{"formula": "Cs3Fe2Cl9", "sg": "P-3m1, trigonal", "xc": "r2SCAN+U+rVV10", "magnetic moment [μB per atom]": 0.00}
{"formula": "Hf2Ni", "sg": "Pnma, orthorhombic", "xc": "DFT-r2SCAN", "shear modulus [GPa]": 48, "Young's modulus [GPa]": 130}
{"formula": "NbI2", "sg": "I4/mmm", "xc": "r2SCAN+rVV10", "volume [Å³ per atom]": 41.6}
{"formula": "Rb2K2Nb4V2O17", "sg": "P-3m1, trigonal", "xc": "r2SCAN+rVV10", "bulk modulus [GPa]": 70}
{"formula": "NaCuHf(CN2)3", "sg": "P6_3, hexagonal", "xc": "r2SCANh", "calculated band gap [eV]": 2.74}
{"formula": "distorted rutile chromium(II) fluoride", "xc": "DFT-PBE", "volume [Å³ per atom]": 13.9, "measured": "volume 12.96 Å³/atom (diffraction)"}
{"formula": "Fe4Pt", "sg": "R-3m", "xc": "DFT-r2SCAN", "largest atomic moment [μB]": 3.05, "magnetisation [T]": 2.22, "size of the spin polarisation at Fermi level [%]": 46, "lead of parallel spins over the best other order [meV per magnetic atom]": 108}
{"formula": "BiCoTe", "sg": "P2_13, cubic", "xc": "DFT-r2SCAN", "formation energy [eV per atom]": 0.00}
{"formula": "Hf3Ge2", "sg": "P4/mbm, tetragonal", "xc": "DFT-r2SCAN", "density [g/cm³]": 12.06, "energy above competing phases [meV/atom]": -15, "cohesive energy [eV/atom]": 6.13, "states at Fermi level [per eV per atom]": 0.61}
{"formula": "K2NaNiF6", "sg": "I4/mmm, tetragonal", "xc": "DFT-HSE06", "calculated band gap [eV]": 3.06}
{"formula": "RbCu2Br3", "sg": "Cmcm, orthorhombic", "xc": "DFT-HSE06", "calculated least direct gap [eV]": 3.41}
{"formula": "MgBeSi2N4", "sg": "I-4, tetragonal", "xc": "DFT-PBE", "calculated band gap [eV]": 3.28}
{"formula": "Hf2(CN2)N2", "sg": "Immm", "xc": "DFT-r2SCAN", "density [g/cm³]": 6.85, "energy above competing phases [meV/atom]": -46, "cohesive energy [eV/atom]": 6.94}
{"formula": "TlPrTe2", "sg": "R-3m, rhombohedral", "xc": "DFT-r2SCAN", "remark": "4f levels left out", "calculated band gap [eV]": 0.91}
{"formula": "KCuMoS4", "sg": "C2, monoclinic", "xc": "DFT-r2SCAN", "magnetic moment [μB per atom]": 0.00}
{"formula": "SnSe9", "sg": "C2", "xc": "DFT-PBE", "magnetic moment [μB per atom]": 0.00}